First-principles data

Formula	Space group	System	Method	Remark	Result	measured
orthorhombic nickel monogermanide	Pnma	-1.6% biaxial strain in the (100) plane	DFT (PBEsol)	doubtful	energy difference ΔE with respect to the unstrained lattice 4.666 meV per atom	-
SiGe₅P₈	Pm	-	DFT (PBE)	-	V/N 23.3 Å³ per atom	-
Sr₂TiPbO₆	I4/m	-	DFT (PBEsol)	-	V/N 13.2 Å³ per atom	-
L10 NiPt	P4/mmm	-	DFT-LDA	-	V/N 12.4 Å³ per atom	-
CaCuF₃	P2/m	-	DFT (PBE)	doubtful	m_h* (harmonic average over directions) 3.229 m₀	-
ScNbGa2Sb2	Amm2	+0.8% biaxial strain in the (001) plane	PET-MAD-S 1.6 (machine-learned potential)	-	energy difference ΔE with respect to the unstrained lattice 1.412 meV per atom; half-trace of the in-plane stress tensor (compression negative) 1.396 GPa	-
tetragonal thallium indium telluride	I4/mcm	-	HSE06@PBE	-	calculated smallest direct gap 1.143 eV	-
AuCu₂	Fd3̄m	-	DFT (PBE)	without LO-TO splitting	highest-frequency Γ mode without LO–TO splitting 336 cm^-1	-
Hg₂SeTe	P4̄m2	-1.5% uniaxial strain along [001]	DFT-LDA	-	energy difference ΔE with respect to the unstrained lattice 0.415 meV per atom; σ (uniaxial, tension positive) -0.271 GPa	-
SiO2	C2221	+1% biaxial strain in the (001) plane	HSE06@PBE	-	calculated smallest direct gap 7.469 eV	unstrained SiO2 (P42/mnm): optical gap 8.75 eV (single crystal, 290 K, optical absorption threshold)
GaAl₂PAs₂	P3m1	+1% uniaxial strain along [0001], other dimensions held	DFT (PBEsol)	doubtful	average ε_∞ 10.38; static refractive index n(0) averaged over directions 3.222	-
La3TiO6	P-62m	-	HSEsol	-	total magnetic moment per atom 0.09 μB per atom	-
K₆ZnTe₄	P6₃mc	-	r2SCAN meta-GGA	-	ρ 3.121 g/cc; mean distance to the closest neighbouring atom 3.150 Å; a-axis lattice constant 10.91 Å; c lattice constant 8.362 Å; d_avg (Te site to first-shell neighbours) 2.729 Å	-
CdSnO₂	P4mm	-	MACE-MPA-0 (machine-learned potential)	doubtful: it includes the strain energy of another functional's geometry	heat of formation -1.11 eV per atom	-
TaNbCN	P6̄	-2% uniaxial strain along [0001]	DFT (PBE)	-	V/N 11.8 Å³ per atom	-
MgGeN₂ (magnesium germanium nitride)	P3m1	+1.6% uniaxial strain along [0001], other dimensions held	PET-OMat-S (machine-learned potential)	-	energy difference ΔE with respect to the unstrained lattice 2.705 meV per atom; σ (uniaxial, tension positive) 4.198 GPa	-